Simulation summary

- cubic perovskite BiAlO3, in the BiFeO3 lattice: DFT (PBEsol) computed E_g 1.40 eV
- Ba2ZrTiO6 [Fm-3m], +1.5% biaxial strain in the (001) plane: DFT-LDA computed E_g 2.21 eV; vs experiment: unstrained Ba2ZrTiO6 (alloy, Pm-3m): band gap = 3.3 eV (diffuse reflectance)
- TaNbCN [Pmn21, No. 31]: DFT-LDA computed E_g 0.00 eV
- Cs2PbSnI6 [Pmc21, No. 26]: DFT-LDA (remark: doubtful: the k-points may have missed a band edge, or a crossing of bands) computed E_g 1.99 eV; vs experiment: CsPb0.5Sn0.5I3 (alloy, Pnma): band gap = 1.34 eV (film, optical absorption)
- ordered Zr0.5Ti0.5As [P3m1, No. 156], 23% unlike-species pairs, P3m1 ordering: DFT (PBE) computed E_g 0.00 eV
- NbMo3N4 [P-6m2, No. 187], +2% biaxial (10-10) strain at constant perpendicular cell length: DFT (PBEsol) computed E_g 0.00 eV
- ordered Sc0.5In0.5N [R-3m, No. 166], uniaxial [0001] strain of -1.5%: HSE03 computed E_g 3.00 eV
- Mg3As2 [P-3m1], on the lattice of Mg3Sb2: DFT (PBEsol) (remark: doubtful: the gap is so narrow that the bands may be crossed or inverted) computed E_g 0.03 eV; vs experiment: unstrained Mg3As2 (cubic, Ia-3): band gap = 2.6 eV
- 3R-WS2 [R3m], -0.75% biaxial strain in the (0001) plane: GW (G0W0 from PBE) computed E_g 1.32 eV; vs experiment: unstrained WS2 (3R, R3m): optical gap = 2.07 eV
- zinc-blende GaSb, under biaxial strain of -4.5% in the (111) plane: HSE06 hybrid DFT computed E_g 0.45 eV; vs experiment: unstrained GaSb (sphalerite, F-43m): band gap = 0.7 eV
- rutile GeO2 [P42/mnm, No. 136], under biaxial strain of +2% in the (001) plane: DFT (PBE) (remark: doubtful) computed E_g 1.09 eV; vs experiment: unstrained GeO2 (rutile, P42/mnm): band gap = 4.68 eV (10 K, optical absorption)
- ReNbS2Te2, two-dimensional crystal, under an in-plane biaxial strain of +3.6%: HSE06 hybrid DFT computed E_g 0.76 eV
- ZnIn2Se4 [Fmm2, No. 42]: HSE06@PBE computed E_g 1.70 eV; vs experiment: ZnIn2Se4 (defect chalcopyrite, I-4): band gap = 1.82 eV (298 K)
- RbLiTa2O6 [R32]: HSE06@PBE computed E_g 4.15 eV
- cubic BaTiO3, at 4 gigapascals: GW (G0W0 from PBE) computed E_g 3.00 eV; vs experiment: BaTiO3 (Pm-3m) at ambient pressure: band gap = 3.41 eV (thermal gap from high-temperature equilibrium conductivity (above 600 C), conductivity minimum vs PO2)
- ordered ZnS0.25Se0.75 [Pm, No. 6]: WC computed E_g 1.34 eV